Computed values

Ir2TaW (space group P4/mmm, No. 123) by r2SCAN => density of states within about 0.2 eV of the Fermi energy 0.583 states/eV per atom, mean Fermi velocity ⟨vF⟩ 6.528 10⁵ m/s
B3InP4 (space group P-43m, No. 215), lattice parameters set to GaB3P4 values by AM05 => bulk modulus K 166 GPa
Ge2IrNiPd2 (space group P-6m2, No. 187) by revPBE => density of states within about 0.2 eV of the Fermi energy 0.488 states/eV per atom
Al10Ni3Rh2 (space group P4/mmm, No. 123), +4.5% biaxial (001) strain at constant perpendicular cell length by PBEsol => average nearest-neighbor distance 2.546 angstrom, minimum distance from Ni to its nearest neighbors 2.523 angstrom, longest Ni bond length in the first coordination shell 2.709 angstrom
germanium(II) sulfide (space group R3m, No. 160) by LDA => theoretical VBM–CBM gap 0.24 eV [measured: GeS (phase not stated): band gap = 1.65 eV (direct)]
HfZr3O8 (space group P-4m2), +2.25% biaxial strain in the (100) plane, other dimensions held by PBE => E_strain 10.87 meV atom⁻¹, mean in-plane stress (negative in compression) 6.711 GPa
germanium(II) telluride, freestanding sheet by RPBE => me* 0.10 m_e
Al2AsGaSb2 (space group Pm, No. 6) by PW91 => hole effective mass (harmonic mean over directions) 0.263 m_e
K6S2HCl (space group C2) by PBEsol => mean first-shell distance ⟨R⟩ for the K site 2.919 angstrom
Mn2FeNi (space group P4/mmm) by SevenNet-l3i5 (machine-learned potential) (remark: doubtful: it relaxed to a cell whose proportions differ from the given one's by over 8%) => Voigt–Reuss–Hill shear modulus 69.50 GPa, Hill-averaged Young's modulus 181.2 GPa, elastic tensor component C11 207.5 GPa, elastic tensor component C12 164.3 GPa, elastic tensor component C13 106.6 GPa, elastic tensor component C33 219.8 GPa
cubic Ba2BiO6Ta, uniaxially strained by +3% along [111] by HSE06@PBE => theoretical VBM–CBM gap 3.53 eV [measured: Ba2BiO6Ta (R-3): band gap = 3.2 eV (film, 40 nm, optical absorption)]
ZrTaN2 (space group P-6) by LDA (remark: doubtful) => density of states within about 0.4 eV of the Fermi energy 0.411 states/eV per atom
ordered In0.2Ga0.6Al0.2P (space group R3m, No. 160), (0001)-plane biaxial strain: +2.25% by r2SCAN => static relative permittivity 11.7
rock-salt stannous telluride, 0.5 GPa by PET-OMat-S (machine-learned potential) => cell volume per atom 32.5 Å³ per atom [measured: SnTe (Fm-3m) at ambient pressure: volume = 31.55 Å³/atom (diffraction)]
MoOS3W (space group Imma, No. 74) by CHGNet 0.3.0 (machine-learned potential) => cell volume per atom 17.6 Å³ per atom
rock-salt rubidium bromide (space group Fm-3m, No. 225), uniaxially strained by -1% along [001] by GW (G₀W₀@PBE) => theoretical Eg^dir 6.781 eV [measured: unstrained RbBr (rocksalt, Fm-3m): band gap = 7.4 eV]